DFT results

AcAt<sub>3</sub>(0001) in P6<sub>3</sub>/m (thickness t = 9.8 Å) was studied in r2SCAN meta-GGA, where its valence band maximum below the vacuum level equals 5.9 eV. Sn substituting for As (site 1 of 5) in Ga3Al4P2As5 in R3m (1 in 15) was studied in HSE06 hybrid DFT (remark: doubtful: it includes the strain energy of another functional's geometry), where its ΔE<sub>sub</sub> equals 2.1 eV. Within HSE06 hybrid DFT, Ge substituting for Si (site 2 of 2) in CaZrIr4Si4 in P4/mmm (1 in 16) is found to have an average DOS within approximately ±0.4 eV of the Fermi level of 0.225 states/eV per atom. GeSi<sub>4</sub> in I-4m2 was studied in GFN1-xTB (tight binding), where its computed widest DOS gap near the Fermi level E<sub>F</sub> equals 0.236 eV and its computed occupied-unoccupied gap equals 0.236 eV. Experimentally, Si0.8Ge0.2 (alloy, amorphous) has an optical gap of 1.62 eV (film, hydrogenated (a-Si1-xGex:H), glow discharge). The (110) surface of Ti2MoAl in P4/mmm (13.7 Å film) was studied in HSEsol+SOC (remark: doubtful: it includes the strain energy of another functional's geometry), where its γ<sub>surf</sub> equals 2.5 J m⁻². Within r2SCAN+rVV10, MnHfAs2 in P-3m1 is found to have an average DOS within approximately ±0.4 eV of the Fermi level of 0.328 states/eV per atom, a spin polarisation of the electronic states near the Fermi level of 2.42 % and a maximum site-projected spin moment of 4.123 Bohr magnetons. Within r2SCAN+D3(BJ), a sheet of InGa<sub>3</sub>Se<sub>3</sub>S in Pm (1 ML) is found to have an electron band mass of 0.22 mₑ. Within DFT (PBEsol), Ni<sub>6</sub>Cu<sub>4</sub>AlGa in C2/m is found to have a mean bond length at the Ga site for 8-fold coordination of 2.423 Å and a mean bond length at the Al site for 8-fold coordination of 2.431 Å. Within r2SCAN+rVV10, KCuHfS<sub>3</sub> in Cmcm is found to have a computed widest DOS gap near the Fermi level E<sub>F</sub> of 0.948 eV and a computed occupied-unoccupied gap of 0.948 eV. As measured, it has a band gap of 1.7 eV (powder, diffuse reflectance). Within DFT (PBEsol), Hf<sub>2</sub>Ga<sub>5</sub>(100) in P4/mbm (thickness t = 4.7 Å) is found to have an average DOS within approximately ±0.2 eV of the Fermi level of 0.920 states/eV per atom. SrMgCu2Si2 in C2/m was studied in AM05, where its computed band gap E<sub>g</sub> equals 0.0 eV. Within r2SCAN+SOC, PtSbSe(010) in Pmn2<sub>1</sub> (thickness t = 5.2 Å) is found to have a workfunction of 4.2 eV. Within HSE06 hybrid DFT, RuCoGaGe(110) in F-43m (thickness t = 6.2 Å) (remark: doubtful: it includes the strain energy of another functional's geometry) is found to have a γ<sub>surf</sub> of 1.4 J m⁻². LaHf<sub>2</sub>Ir<sub>2</sub> in I4/mmm was studied in r2SCAN meta-GGA, where its atomic volume equals 22 Å^3/atom. Within DFT-LDA, Ta<sub>4</sub>AlSi in I422 is found to have an average DOS within approximately ±0.2 eV of the Fermi level of 0.626 states/eV per atom. The Ca<sub>Ti</sub> defect in ZrTiTe<sub>4</sub> in P2/m (1/4 substitution) was studied in r2SCAN+rVV10, where its unit cell dimension a equals 6.615 Å, its lattice parameter b equals 3.973 Å, its lattice constant c equals 6.857 Å, its avg. dopant–NN distance (6 neighbors) equals 3.056 Å and its relative variation of the volume per atom equals 3.303 %. AgCdGaTe2Se in Cc was studied in PET-OMat-S (machine-learned potential), where its formation energy per atom equals -0.4 eV atom⁻¹. Within HSE06 hybrid DFT, Ag substituting for Au in MgYAuCu in F-43m (1 in 8) is found to have a ΔE<sub>sub</sub> of 1.1 eV. Within HSE03, wurtz-stannite Cu<sub>2</sub>FeSiS<sub>4</sub> is found to have a computed widest DOS gap near the Fermi level E<sub>F</sub> of 1.905 eV, a computed occupied-unoccupied gap of 1.905 eV and a maximum site-projected spin moment of 3.477 Bohr magnetons. When Cu2FeSiS4 (Pmn21) is measured, the ordered moment is 2.9 μB (for Fe, give or take 0.1, at 2 K, by neutron diffraction, on a powder). CuSn<sub>4</sub>(101) in P4/nbm (thickness t = 6.4 Å) was studied in r2SCAN meta-GGA, where its ⟨d<sub>NN</sub>⟩ equals 2.639 Å, its film thickness measured between the outermost atomic centers equals 5.815 Å and its shortest nearest-neighbor distance equals 2.592 Å. In5S7 in C2/m was studied in r2SCAN meta-GGA, where its formation energy per atom equals -0.7 eV atom⁻¹. A sheet of TlCuS in P4/nmm (thickness of 2 layers) was studied in DFT-LDA, where its cleaving energy equals 0.3 J m⁻². Within TASK, SnPtS<sub>4</sub> in P2/m is found to have an electron band mass of 0.57 mₑ. Within SCAN+rVV10, KLiZnTe<sub>2</sub>(100) in C2/m (thickness t = 6.0 Å) is found to have a valence band maximum below the vacuum level of 3.9 eV.